According to DFT (PBE), K2LiBO3 (space group C2) has a cell volume per atom of 14 Å³ per atom. Experimentally, it has a volume of 13.66 Å³/atom (diffraction).
At the DFT (r2SCAN) level, Mg3IrO6 (space group R-3) shows a cell volume per atom of 11 Å³ per atom.
At the DFT (PBE) level, SmNi4Ge (space group Cmmm) shows a cell volume per atom of 14 Å³ per atom.
According to r2SCAN+U, Pr4Mn3GeO12 (space group P-1) has a cell volume per atom of 12 Å³ per atom.